First-principles data

| Compound | Space group | Case | experiment | Method | Volume [Å³/atom] |
|---|---|---|---|---|---|
| AlLu₂Mg | #225 | - | - | DFT-PBEsol | 22.4 |
| Fe3Co2Ni7 | Pmmm | - | - | MACE-MPA-0 (machine-learned potential) | 11.2 |
| O₂S | #26 | - | O2S (Aea2): volume = 18.45 Å³/atom (143 K, diffraction) | PBE+D3 | 15.0 |
| BiI₄Li | #74 | -1% (001) biaxial strain | - | DFT-PBE | 40.4 |
| O₉Pb₃Ti₂Zr | #99 | - | - | DFT-PBEsol | 13.1 |
| ordered Hf₀.₅Zr₀.₅O₂ | #4 | -1.2% (001) biaxial strain | - | DFT-PBEsol | 10.9 |
| O₄SiTi | #186 | +0.5% (0001) biaxial strain | - | DFT-PBE | 21.1 |
| BInP₂ | #160 | +3% (101̄0) biaxial strain | - | PET-OMat-S (machine-learned potential) | 18.9 |
| BiO₁₀TaV₂ | #6 | - | - | DFT-PBE | 14.0 |
| ordered Hf₀.₂₅Zr₀.₅Ti₀.₂₅O₂ | #111 | - | - | SevenNet-l3i5 (machine-learned potential) | 11.2 |
| GaIn₂N₃ | #8 | uniaxial strain ∥ [001]: -1.2% | - | GFN1-xTB (tight binding) | 15.6 |
| SnGe | P63/mmc | at 4 GPa | - | DFT-PBEsol | 22.1 |
| CSiTaW | #160 | +2% (0001) biaxial strain | - | DFT-PBE | 13.9 |
| AlAsGaN | #160 | uniaxial strain ∥ [0001]: +1% | - | DFT-PBE | 16.7 |
| ferroelectric orthorhombic O₂Zr | - | - | volume = 11.28 Å³/atom (diffraction) | DFT-PBE | 11.5 |
| Sn3Si2Ge5 | R3m | +0.8% uniaxial strain along [0001] | - | DFT-PBE | 26.8 |